## Au5 P1 Zn1 in P4/mmm
OFR2 results
volume: 17.2 Å³/atom

## As1 Ba2 Bi1 Li2 in P-6m2
HSE06 hybrid DFT results
volume: 30.1 Å³/atom

## carborundum in P3m1
MEAM (force field) results
volume: 10.4 Å³/atom
expt.: SiC (24-layer polytype, R3m): volume 10.37 Å³/atom (diffraction)

## Li1 O2 Ta1 in P3m1, P3m1 site ordering, fraction of unlike pairs = 25%
MACE-MPA-0 (machine-learned potential) results
volume: 9.7 Å³/atom

## CsCl-type RhHf
rSCAN results
volume: 17.1 Å³/atom
expt.: volume 16.80 Å³/atom (diffraction)

## In3 S6 Sc1 in R-3, -1% (10-10) biaxial strain
PET-OMat-S (machine-learned potential) results
volume: 22.3 Å³/atom

## AgCu2AsS4 in Pmn21
MACE-MPA-0 (machine-learned potential) results
volume: 20.0 Å³/atom

## Ta5Rh in Cmmm, +3% uniaxial strain along [100]
BEEF-vdW results
volume: 17.7 Å³/atom

## ordered HfS$_{0.5}$Se$_{1.5}$ in Fmm2
rVV10 results
volume: 20.7 Å³/atom

## O6 Pt3 Tc1 in Cmmm, +1.5% (010) biaxial strain
PET-MAD-S 1.6 (machine-learned potential) results
remark: doubtful: it relaxed to a cell whose proportions differ from the given one's by over 8%
volume: 11.5 Å³/atom

## stannous telluride in I4$_{1}$md
DFT (PBEsol) results
volume: 31.1 Å³/atom
expt.: SnTe (Fm-3m): volume 31.11 Å³/atom (diffraction)

## Hf3ZrO8 in P-4m2, -2% biaxial strain in the (001) plane
DFT (PBEsol) results
volume: 10.5 Å³/atom

## Be2 Se3 Te2 Zn3 in R3m
r2SCAN meta-GGA results
volume: 22.7 Å³/atom

## C$_{6}$H$_{8}$N$_{10}$O$_{10}$ in P-1
r²SCAN+D3(BJ) results
volume: 9.9 Å³/atom
expt.: volume 10.11 Å³/atom (173 K, diffraction)

## Mg3Lu4Al in P4/mmm
PET-OMat-S (machine-learned potential) results
volume: 24.8 Å³/atom

## Cs2 F5 Mo1 in P4/mmm
r2SCAN meta-GGA results
volume: 22.9 Å³/atom

## Al2 Ga3 In2 N7 in R3m
r2SCAN meta-GGA results
volume: 12.3 Å³/atom

## Cu7 S5 Se1 Te1 in R3m, at p = 9 GPa
PET-MAD-S 1.6 (machine-learned potential) results
volume: 17.0 Å³/atom

## B4N2AsSb in P-4m2
DFT (PBEsol) results
volume: 10.3 Å³/atom

## Pt7 Ti1 in I4/mmm, +1% (001) biaxial strain
PET-OMat-S (machine-learned potential) results
volume: 15.6 Å³/atom

## Al4 As2 Ga1 In1 Sb4 in Cm
HSE06 hybrid DFT results
volume: 28.0 Å³/atom

## PtZr3S6Se2 in R-3m, -1.6% uniaxial strain along [0001]
PET-OMat-S (machine-learned potential) results
volume: 23.3 Å³/atom

## Al1 As1 Hf2 Ni2 in I-42d
DFT (PBEsol) results
volume: 16.4 Å³/atom

## Al4 In1 N7 Sc2 in R3m
PET-MAD-S 1.6 (machine-learned potential) results
volume: 12.2 Å³/atom